Computed values

* C4H14Li2O12P4 (space group C2/c): r²SCAN+rVV10 volume 9.3 Å3/atom [measured: volume = 9.78 Å³/atom (293 K, diffraction)]
* ordered Na<sub>1.5</sub>Li<sub>0.5</sub>RuO<sub>3</sub> (space group C2/m): DFT (r2SCAN) volume 10.6 Å3/atom
* monoclinic C₂H₂CdClN₃ (space group C2/c): r²SCAN+rVV10 volume 12.9 Å3/atom [measured: volume = 13.05 Å³/atom (291 K, diffraction)]
* Pt<sub>6</sub>WZn (space group P4/mmm): DFT (r2SCAN) volume 15.0 Å3/atom
* BaSr2 (space group Cmcm): DFT (r2SCAN) volume 59.7 Å3/atom
* BrO<sub>2</sub>SbSn (space group Cmcm): DFT (r2SCAN) volume 19.3 Å3/atom
* SrBi3O4I3 (space group I4mm): r²SCAN+rVV10 volume 23.4 Å3/atom
* CoFe<sub>7</sub>O<sub>24</sub>Sr<sub>8</sub> (space group Pm-3m): r²SCAN+U volume 11.4 Å3/atom
* ordered Ba<sub>0.5</sub>Ca<sub>0.5</sub>AgZn (space group P-3m1): DFT (r2SCAN) volume 25.5 Å3/atom
* CoMnRbSe<sub>3</sub> (space group P2<sub>1</sub>/m): DFT (r2SCAN) volume 26.8 Å3/atom
* Be<sub>2</sub>H<sub>6</sub>Yb (space group P-1): DFT (r2SCAN) volume 9.4 Å3/atom
* Fr4Ag3Cl10 (space group I4/mmm): r²SCAN+rVV10 volume 29.2 Å3/atom